Compound & Space group & Case & Theory & Remark & Calculated energy gap [eV] & experimental value \\
\hline
Al1 In1 P2 & P$\bar{4}$m2, no. 115 & - & GLLB-SC & - & 2.53 & Al0.5In0.5P (alloy, F-43m): smallest direct gap = 2.61 eV (film, 6e+17 carriers per cm³, p-type cladding layer in laser structure, photoreflectance) \\
Al1 B1 In2 N4 & I$\bar{4}$, no. 82 & - & r²SCAN & - & 1.80 & - \\
S1 Se1 Zn2 & P6$_3$mc, no. 186 & - & HSE06@PBE & - & 2.63 & - \\
Al2 Ga1 Lu4 O12 Sc1 & R3, no. 146 & +2.4% strain applied along the [1$\bar{1}$00] axis & PBE0 & - & 6.25 & - \\
LuH2Cl & P6/mmm & on the lattice of YH2Cl & LDA & - & 0.00 & - \\
Al1 In1 P1 Sb1 & Pmm2, no. 25 & biaxially strained by +0.75% in the (010) plane & PBEsol+D3 & - & 0.21 & - \\
Al1 H2 Sc1 Te2 & Pmm2, no. 25 & at 4 GPa & PBEsol & - & 0.00 & - \\
HfTi3N2 & Pmn21 & -2.4% biaxial strain in the (001) plane & r²SCAN & - & 0.00 & - \\
Co1 O2 Pt1 & R$\bar{3}$m, no. 166 & biaxially strained by -0.75% in the (11$\bar{2}$0) plane & revPBE & - & 0.00 & unstrained Co1 O2 Pt1 (delafossite 3R, R-3m): band gap = 0 eV (metallic, no gap) \\
Co1 F7 Li4 & F$\bar{4}$3m, no. 216 & biaxially strained by +0.75% in the (001) plane & PBE & doubtful: the cells may differ in a second way, such as a distortion that only some of them made, so their differences needn't come from the stated change & 0.00 & - \\
Cd3 S4 Zn1 & P$\bar{4}$3m, no. 215 & biaxially strained by +1% in the (001) plane & HSE06@PBE & - & 2.25 & - \\
O4 Sc1 Ta1 & Cmmm, no. 65 & biaxially strained by -1% in the (100) plane & PBE & - & 2.64 & - \\